Benchmark for CeSbTe (Pnma)

Volume
- calculated, r2SCAN+rVV10: 29.97 Å³/atom
- expt.: 30.15 Å³/atom (diffraction)